DFT results

[PET-OMat-S+D3(BJ) (machine-learned potential)] beta-tridymite SiO2 in P63/mmc, +2.4% biaxial strain in the (0001) plane: atomic volume = 17.7 Å3/atom [experiment: unstrained SiO2 (P63/mmc): volume = 15.23 Å³/atom (diffraction)]
[WC] InOCl, atomically thin sheet: conduction band minimum below the vacuum level = 4.92 eV
[r²SCAN] LaNi2SnSi in I4mm: E_f = -0.64 eV atom⁻¹
[AM05] GeZn3O4 in P3m1 (remark: doubtful: it includes the strain energy of another functional's geometry): E_f = -1.20 eV atom⁻¹
[GGA-PBE] CaSO4 in F-43m, -1% uniaxial strain along [111]: average electron effective mass = 0.70 m0
[GGA-PBE] BaSrCa2Sn2 in Pmn2_1 (remark: doubtful: it includes the strain energy of another functional's geometry): E_f = -0.67 eV atom⁻¹
[GGA-PBEsol] PtInSn in F-43m: elastic stiffness constant C44 = 33.28 GPa, Poisson's ratio νH in the Hill approximation = 0.359, vL (polycrystal) = 3.731 km/s, speed of sound (shear waves, polycrystal) = 1.751 km/s, θD from the mean sound velocity = 209.8 K
[HSE06@PBE] PbZnSeTe in P3m1: calculated VBM–CBM gap = 0.97 eV
[AM05] WC-type MoN (remark: doubtful: it includes the strain energy of another functional's geometry): E_f = -0.63 eV atom⁻¹ [experiment: MoN (phase not stated): formation enthalpy = -17 kcal/mol]
[LAK] PbSn4Se5 in I4/mmm: calculated minimum direct energy gap = 0.408 eV
[r²SCAN] ferroelectric orthorhombic ZrO2, +2% biaxial strain in the (001) plane: cell parameter a = 5.391 Å, b-axis length = 5.177 Å, lattice parameter c = 5.045 Å, density = 5.813 g/cc, average nearest-neighbor distance ⟨dNN⟩ = 2.080 Å, min. O–1NN distance = 2.056 Å [experiment: ZrO2 (Pca21): a = 5.26, b = 5.068, c = 5.077 Å (diffraction, on the paper's own axes); unstrained ZrO2 (baddeleyite, P21/c): density = 5.89 g/cm³ (specific gravity)]
[LAK] Au5Sb in R32, -0.8% biaxial strain in the (0001) plane: mean density of states in a window of roughly ±0.2 eV centred on EF = 0.292 states/eV per atom
[PET-OMat-S (machine-learned potential)] cubic perovskite SrHfO3: atomic volume = 14.2 Å3/atom
[MEAM (force field)] Co3Mn in Pm-3m, +1% biaxial strain in the (001) plane, other dimensions held: elastic strain energy = 2.811 meV per atom, average in-plane normal stress (+ tensile, − compressive) = 3.939 GPa
[PET-OMat-S (machine-learned potential)] In2GaAlSb4 in Cm: θD from the mean sound velocity = 214.9 K
[GGA-PBEsol] W2VN3 in C2/m: calculated VBM–CBM gap = 0.00 eV
[GGA-PBE] SrAl2TiO6 in R32: calculated minimum direct energy gap = 1.940 eV
[MACE-MPA-0 (machine-learned potential)] Pd8Ge3Si in Pmm2: atomic volume = 15.2 Å3/atom
[GGA-PBE] Ba3Mg2Bi3 in P-4m2, at 3 GPa: atomic volume = 35.4 Å3/atom
[PBE+U] Eu5Pt2Ga3 in Cmcm: calculated k-mesh bandgap (can be wider than the actual bandgap, values under 0.1 eV given as 0) = 0.00 eV
[PW91] ZrWMo2N4 in P-3m1: mean density of states in a window of roughly ±0.2 eV centred on EF = 0.387 states/eV per atom
[r²SCAN] IrPS in Pmn2_1: average electron effective mass = 0.45 m0
[optB88-vdW+U] MnNiC2O6 in R-3: highest spin moment of any atom = 4.619 μB
[GFN1-xTB (tight binding)] In3PAs2 in Imm2: atomic volume = 27.5 Å3/atom
[LDA (VWN)+SOC] LaIrIn5 in P4/mmm, +1.6% biaxial strain in the (001) plane, other dimensions held: mean density of states in a window of roughly ±0.2 eV centred on EF = 0.352 states/eV per atom
[PET-OMat-S (machine-learned potential)] YGa3 in Pm-3m: atomic volume = 19.8 Å3/atom
[PET-OMat-S+D3(BJ) (machine-learned potential)] SnSi7C8 in P3m1, +1.5% shear strain between [0001] and [1-100]: elastic strain energy = 1.025 meV per atom, shear stress = 2.016 GPa
[PET-OMat-S (machine-learned potential)] Ga2TeS in P4/mmm: atomic volume = 22.6 Å3/atom
[GGA-PBEsol] TaGe2Sb in R3m, +1% biaxial strain in the (0001) plane: atomic volume = 20.4 Å3/atom
[GGA-PBE] alpha-MoGe2: mean density of states in a window of roughly ±0.4 eV centred on EF = 0.141 states/eV per atom
[LDA+U] CaMgZn4As4 in P2/m, -2.4% biaxial strain in the (001) plane: atomic volume = 17.9 Å3/atom
[rigid-ion Morse (force field)] Mg3ZnO4 in C2/m, C2/m order with 46% unlike pairs: atomic volume = 9.4 Å3/atom